CaThI<sub>6</sub> (C2/m) by HSE06+D3(BJ) → calculated bandgap 3.47 eV
ZrAuCu(100) slab (I4mm), d<sub>slab</sub> = 6.8 Å by HSE06 hybrid DFT → calculated bandgap 0.00 eV
CaPb<sub>4</sub>S<sub>5</sub>(010) slab (Immm), d<sub>slab</sub> = 8.8 Å by r2SCAN meta-GGA → calculated bandgap 1.43 eV
Au<sub>2</sub>SnSb(11-20) slab (R3m), d<sub>slab</sub> = 8.3 Å by HISS+SOC → calculated bandgap 0.00 eV
FeF2 (C2/m) by r2SCAN meta-GGA (remark: not the ground state) → calculated bandgap 0.00 eV
TiNiAl2 (P4/mmm), (110) surface, 8.0 Å film by MS1 → calculated bandgap 0.00 eV
ScHfIr<sub>2</sub>(110) slab (P4/mmm), d<sub>slab</sub> = 6.6 Å by optB88-vdW → calculated bandgap 0.00 eV
PtNi3Al6 (P3m1), (11-20) surface, 6.1 Å film by PBEsol+DMFT → calculated bandgap 0.00 eV
ThCr2Si2-type SrCo<sub>2</sub>Si<sub>2</sub> by DFT (PBEsol) → calculated bandgap 0.00 eV
Pd<sub>5</sub>Sn(110) slab (C2/m), d<sub>slab</sub> = 10.8 Å by DFT (PBEsol) → calculated bandgap 0.00 eV
HfScAs (Pmm2) by HSE06 hybrid DFT → calculated bandgap 0.00 eV
Mg<sub>2</sub>NiAg(110) slab (P4/mmm), d<sub>slab</sub> = 15.2 Å by HSE06 hybrid DFT → calculated bandgap 0.00 eV
V<sub>2</sub>MoPd, (110) thin film, approximately 11 Å thick, with Pt on the outermost Pd sites by DFT (PBEsol) → calculated bandgap 0.00 eV
La2IrPd (P4/mmm), (110) surface, 10.1 Å film by HSE06 hybrid DFT → calculated bandgap 0.00 eV
Ir2ZnAl (Fm-3m) by optB88-vdW → calculated bandgap 0.00 eV
Yb<sub>4</sub>Ni<sub>8</sub>Sn<sub>3</sub>Pb (P4/mmm) by HISS → calculated bandgap 0.00 eV
titanium monoaluminide (TiAl) (Pmma) by AM05 → calculated bandgap 0.00 eV [experiment: TiAl (phase not stated): band gap = 0 eV (metallic, no gap)]
CaRh2Si2 (I4/mmm), (100) surface, 6.1 Å film by SCAN+rVV10 → calculated bandgap 0.00 eV
Nb<sub>3</sub>Ru<sub>4</sub>Al(110) slab (P4/mmm), d<sub>slab</sub> = 8.7 Å by HSE06 hybrid DFT → calculated bandgap 0.00 eV
BaAg<sub>2</sub>SnS<sub>2</sub>Se<sub>2</sub> (C2) by M06-2X → calculated bandgap 3.75 eV
BeHgS<sub>2</sub>(100) slab (Pna2<sub>1</sub>), d<sub>slab</sub> = 16.0 Å by TM → calculated bandgap 1.90 eV
Sr5S4Se (C2/m) by DFT (PBEsol) → calculated bandgap 2.18 eV
Sc<sub>5</sub>Al<sub>3</sub>(110) slab (P4/mmm), d<sub>slab</sub> = 6.6 Å by DFT (PBEsol) → calculated bandgap 0.00 eV
V<sub>2</sub>AuS<sub>4</sub>(110) slab (Imm2), d<sub>slab</sub> = 15.3 Å by HSE06 hybrid DFT → calculated bandgap 0.00 eV
Ir<sub>2</sub>PdGa<sub>3</sub>(110) slab (P4/mmm), d<sub>slab</sub> = 8.2 Å by HSE06 hybrid DFT → calculated bandgap 0.00 eV
CaGe<sub>3</sub> (I4/mmm) by r2SCAN meta-GGA → calculated bandgap 0.00 eV [experiment: band gap = 0 eV (a metal, no gap)]
Sc<sub>2</sub>CrC<sub>2</sub>(001) slab (C2/m), d<sub>slab</sub> = 5.5 Å by HSE03 → calculated bandgap 0.00 eV
ScZrRuFe(110) slab (F-43m), d<sub>slab</sub> = 8.9 Å by HSE03 → calculated bandgap 0.00 eV
Fe<sub>2</sub>Co<sub>3</sub>Pd<sub>3</sub> (P3m1) by HSE06 hybrid DFT → calculated bandgap 0.00 eV
CaAuGa (Imm2) by DFT (PBEsol) → calculated bandgap 0.00 eV
MgGaAlSe2S2 (C2) by revM06 → calculated bandgap 5.16 eV
V<sub>3</sub>Mo<sub>2</sub>Rh(101) slab (P4/mmm), d<sub>slab</sub> = 8.6 Å by HSE06 hybrid DFT → calculated bandgap 0.00 eV